AlCrF5 [Cmmm]; r2SCAN+U; volume: 14.4 Å³ per atom
WTe2 (tungsten(IV) telluride) [P21/m]; r2SCAN+D4; volume: 27.4 Å³ per atom
SrNiTeO6 [R3]; r2SCAN+U; volume: 13.9 Å³ per atom
YPd2O4 [I41/a]; PBE; volume: 12.1 Å³ per atom
eta-molybdenum monocarbide; r2SCAN; volume: 10.3 Å³ per atom
rhombohedral TbOF; r2SCAN; volume: 13.3 Å³ per atom
NiBe5C [P4/mmm]; PBE; volume: 7.8 Å³ per atom
Cs2CaS2 [R-3m]; r2SCAN+rVV10; volume: 34.5 Å³ per atom
Li2AgLuCl6 [P312]; r2SCAN; volume: 22.3 Å³ per atom
LuCo2B2 [I4/mmm]; r2SCAN; volume: 11.0 Å³ per atom
BaHF3 [P21/m]; r2SCAN+rVV10; volume: 13.7 Å³ per atom
Cs2Sn3Se7 [C2]; r2SCAN+rVV10; volume: 33.9 Å³ per atom
KW(PO4)2 [C2/m]; r2SCAN; volume: 14.5 Å³ per atom [experiment: KW(PO4)2 (P21/c): volume 14.34 Å³/atom (293 K, diffraction)]
BaCu2Te2 [Pnma]; r2SCAN; volume: 25.9 Å³ per atom
Mo2FeB2 (molybdenum iron boride) [P4/mbm]; PBE; volume: 10.5 Å³ per atom [experiment: volume 10.60 Å³/atom (diffraction)]
CuMnO3 [P-1]; r2SCAN; volume: 9.6 Å³ per atom
GdAu [Pm-3m]; r2SCAN; volume: 23.7 Å³ per atom [experiment: volume 23.35 Å³/atom (diffraction)]
K2CuMoF6 [Fm-3m]; r2SCAN; volume: 14.9 Å³ per atom
CaCu3Al4O12 [Im-3]; r2SCAN; volume: 9.0 Å³ per atom
LiMnF4 [I41md]; r2SCAN; volume: 11.1 Å³ per atom
hollandite-type NaMn4O8; r2SCAN; volume: 10.4 Å³ per atom
K2SiN2 [Ibam]; HSE06; volume: 16.7 Å³ per atom
CuBr-IV [P4/nmm]; r2SCAN+rVV10; volume: 21.3 Å³ per atom [experiment: CuBr (F-43m): volume 23.03 Å³/atom (diffraction)]
Mg4As2Te [R-3m]; r2SCAN+rVV10; volume: 22.4 Å³ per atom